Ta2WCN2 (Pm) was studied in DFT-PBE, where its volume equals 11.4 Å³ per atom.
Pb4Sn2S4TeSe (Amm2) (+0.5% biaxial strain in the (001) plane) was studied in DFT-PBE, where its volume equals 29.7 Å³ per atom.
Zn7Se2Te5 (R3m) was studied in Stillinger-Weber (force field), where its volume equals 26.7 Å³ per atom.
Within MACE-MPA-0 (machine-learned potential), Mg3FeF8 (Cmmm) is found to have a volume of 11.8 Å³ per atom.
Na4BaN2 (I41/amd) (at 6 GPa) was studied in PET-OMat-S+D3(BJ) (machine-learned potential), where its volume equals 18.8 Å³ per atom.
Within DFT-PBE, zirconium silicate (Pmc21) is found to have a volume of 17.5 Å³ per atom. As measured, ZrSiO4 (I41/amd) has a volume of 10.99 Å³/atom (diffraction).
Within WC, MnFe2PtNi8 (Pmmm) is found to have a volume of 11.2 Å³ per atom.
Within rVV10, SbB3P4 (Amm2) is found to have a volume of 19.4 Å³ per atom.
CoNi4Si10 (I4/mmm) (-2% biaxial strain in the (001) plane) was studied in PET-OMat-S (machine-learned potential), where its volume equals 13.0 Å³ per atom.
Within vdW-DF-cx, α-titanium (P63/mmc) is found to have a volume of 16.9 Å³ per atom. Measurements on Ti (P63/mmc) find a volume of 17.64 Å³/atom (diffraction).
La2Ni8InGa (P-6m2) was studied in DFT-r2SCAN, where its volume equals 15.4 Å³ per atom.
Within PBEsol+D3(BJ), CdSiN2 (P-6m2) is found to have a volume of 13.7 Å³ per atom.
GeSi2N4 (P21/m) (+0.8% biaxial strain in the (001) plane) was studied in GFN1-xTB (tight binding), where its volume equals 11.9 Å³ per atom.
Within MACE-MPA-0 (machine-learned potential), Al5BN6 (P3m1) (at 10 GPa) is found to have a volume of 9.5 Å³ per atom.
Within MACE-MPA-0 (machine-learned potential), CoFe (Amm2) is found to have a volume of 11.6 Å³ per atom. In experiments on CoFe (Pm-3m), the volume is 11.66 Å³/atom (diffraction).
BaAs2 (P6/mmm) was studied in DFT-PBE, where its volume equals 28.8 Å³ per atom. When BaAs2 (Pc) is measured, the volume is 28.99 Å³/atom (diffraction).
Within DFT-r2SCAN, LaSnRuTiO6 (F-43m) is found to have a volume of 12.2 Å³ per atom.
KInTe2 (I4/mcm) was studied in DFT-r2SCAN, where its volume equals 35.2 Å³ per atom. Experiment gives it a volume of 33.78 Å³/atom (296 K, diffraction).
Within PET-MAD-S 1.6 (machine-learned potential), Si3P4 (P31c) is found to have a volume of 20.7 Å³ per atom.
Within DFT-PBEsol, Pb2Sn2TeSSe2 (P4/mmm) (+1.5% biaxial strain in the (100) plane) is found to have a volume of 28.6 Å³ per atom.
Within TPSS, InGa3Al2As6 (P3m1) is found to have a volume of 24.2 Å³ per atom.
Within DFT-PBEsol, ordered Ge0.5Si4.5C (Pm) (+1% uniaxial strain along [100]) is found to have a volume of 16.3 Å³ per atom.
Sr3PdVO6 (R-3c) was studied in PBE+U, where its volume equals 14.0 Å³ per atom.
Within AM05, calcium hexaboride (Pm-3m) (-0.75% uniaxial strain along [001]) is found to have a volume of 9.9 Å³ per atom. Experimentally, unstrained CaB6 (Pm-3m) has a volume of 10.17 Å³/atom (diffraction).